Calculations on InGaAl2N4 [P-42m] (+1% biaxial strain in the (001) plane, other dimensions held) with DFT-PBEsol yield a lowest optical phonon frequency at Γ (imaginary shown as negative) of 152.4 1/cm and a mean clamped-ion dielectric constant of 5.813.

With DFT (r2SCAN), we obtain for MgAgAs-type SnAuSc ([001] axis strained by +3%, remaining dimensions unchanged) a lowest optical phonon frequency at Γ (imaginary shown as negative) of 140.5 1/cm.

Calculations on InGaS2 (indium gallium sulfide) [P4/mmm] with DFT-PBE yield a lowest optical phonon frequency at Γ (imaginary shown as negative) of 54.21 1/cm.

With DFT-PBE, we obtain for GaAl2N3 (gallium aluminum nitride) [Immm] a lowest optical phonon frequency at Γ (imaginary shown as negative) of 182.2 1/cm, a mean clamped-ion dielectric constant of 6.033 and a long-wavelength index of refraction (isotropic average) of 2.456. Experimentally, GaAl2N3 (alloy, P63mc) has a refractive index of 2.174 (film, in the basal plane, prism coupling at 632.8 nm).

With DFT-PBEsol, we obtain for Rb2NaBiF6 (rubidium sodium bismuth fluoride) [P4/mmm] (remark: doubtful) a lowest optical phonon frequency at Γ (imaginary shown as negative) of -77.74 1/cm.

With MACE-MPA-0 (machine-learned potential), we obtain for the Ti-Co-Cu compound TiCoCu2 [P4mm] a lowest optical phonon frequency at Γ (imaginary shown as negative) of 140.7 1/cm.

With DFT-PBEsol, we obtain for LaLuCO [R3m] (+3% uniaxial strain along [0001]) a lowest optical phonon frequency at Γ (imaginary shown as negative) of 74.71 1/cm.

Calculations on C15 Al2Sc [Fd-3m] (+4.5% biaxial strain in (001), no Poisson relaxation) with DFT (r2SCAN) yield a lowest optical phonon frequency at Γ (imaginary shown as negative) of 149.6 1/cm.